First-principles data

PBEsol gives Ga5AlP5As [P3m1] a cell volume per atom of 21 Å³/atom. PBEsol+D3 gives sodium bisulfide [I4/m, No. 87] (-1.2% equibiaxial strain in (001)) a cell volume per atom of 16 Å³/atom. r2SCAN gives Sc4InSiC2 [P-6m2] a cell volume per atom of 17 Å³/atom. r2SCAN gives Sn3CGe2 [I-4m2] a cell volume per atom of 24 Å³/atom. vdW-DF-cx gives TiAuIn2 [P4/mmm] a cell volume per atom of 19 Å³/atom. SG4 predicts that As2 Hg1 Sr2 [Cmc2<sub>1</sub>, No. 36] has a cell volume per atom of 28 Å³/atom. r2SCAN+D3(BJ) predicts that Sb4S3SeTe2 [R3m] has a cell volume per atom of 27 Å³/atom. PET-OMAD-S+D3(BJ) (machine-learned potential) gives carbon disulphide [R-3c, No. 167] a cell volume per atom of 23 Å³/atom. r2SCAN+SOC gives Au2 Hg1 S2 Se2 Si1 [Fmm2, No. 42] a cell volume per atom of 24 Å³/atom. HSE06 gives Hf1 Ru1 Sn1 [F-43m, No. 216] a cell volume per atom of 21 Å³/atom. r2SCAN gives Cs2KLa3Te5Se [P1] a cell volume per atom of 41 Å³/atom. PET-OMat-S (machine-learned potential) gives CsHS [I4/m] a cell volume per atom of 27 Å³/atom. SevenNet-0 (machine-learned potential) gives PdRuF6 [R-3] (+0.5% biaxial strain in the (0001) plane) a cell volume per atom of 14 Å³/atom. PBEsol predicts that C4 Si1 Ta1 Ti2 [P3m1, No. 156] has a cell volume per atom of 13 Å³/atom. OFR2 predicts that Pd1 Te4 Ti1 [P-3m1, No. 164] has a cell volume per atom of 26 Å³/atom. HSE06 predicts that La1 Ni1 O2 [P4/mmm, No. 123] has a cell volume per atom of 13 Å³/atom. MACE-MPA-0 (machine-learned potential) predicts that Hg3 Mg2 S4 Te1 [R3m, No. 160] has a cell volume per atom of 28 Å³/atom. PBEsol predicts that Ag1 Cs1 F6 Fr2 [Fm-3m, No. 225] has a cell volume per atom of 22 Å³/atom. PBEsol gives NaCl-type barium monoxide a cell volume per atom of 21 Å³/atom. PBEsol gives Co3 Ni2 Rh1 [P4/mmm, No. 123] a cell volume per atom of 11 Å³/atom. In the lab, Ga2O3 (C2/m) shows a volume of 10.44 Å³/atom (273 K, diffraction). PET-OMat-S (machine-learned potential) gives alpha-gallia [R-3c, No. 167] a cell volume per atom of 10 Å³/atom. SOGGA predicts that P2 Ru1 W1 [P6<sub>3</sub>/mmc, No. 194] has a cell volume per atom of 14 Å³/atom. optB88-vdW gives Lu3SnC [Pm-3m] a cell volume per atom of 21 Å³/atom. Experiment gives GaSe (P63/mmc) a volume of 24.24 Å³/atom (diffraction). PET-OMat-S (machine-learned potential) gives GaSe [Pnnm] a cell volume per atom of 27 Å³/atom. PET-OMAD-S (machine-learned potential) gives Ag2 Mg1 Sn1 [P4/mmm, No. 123] a cell volume per atom of 19 Å³/atom. LDA predicts that Cd2 Hg2 S3 Se1 [Amm2, No. 38] has a cell volume per atom of 25 Å³/atom. SevenNet-0+D3(BJ) (machine-learned potential) gives Al2 In3 P2 Sb3 [R3m, No. 160] a cell volume per atom of 28 Å³/atom. r2SCAN predicts that F6 Sc1 Tl1 [R-3, No. 148] (15 GPa) has a cell volume per atom of 12 Å³/atom. Experiment gives BaO2 (I4/mmm) a volume of 16.33 Å³/atom (diffraction). r2SCAN gives tetragonal BaO2 [I4/mmm] a cell volume per atom of 17 Å³/atom. r2SCANh gives Hg1 Mg2 O3 [P4<sub>2</sub>/mmc, No. 131] a cell volume per atom of 17 Å³/atom. rVV10 predicts that hexagonal GeSb4Te7 [P-3m1] has a cell volume per atom of 33 Å³/atom. LDA gives Cd1 Cu1 Pt2 [P4mm, No. 99] a cell volume per atom of 15 Å³/atom.